BiMnO3 (P21/c) | r²SCAN+U | saturation magnetisation μ_0M_s 0.76 T; vs measured: BiMnO3 (monoclinic distorted perovskite, C2/c): saturation moment per atom = 0.72 μB (ceramic, 5 K, magnetometry)
Co$_{3}$Ni$_{4}$Pd (C2/m) | r2SCAN meta-GGA | saturation magnetisation μ_0M_s 1.16 T | spin polarization P at the Fermi energy -69 %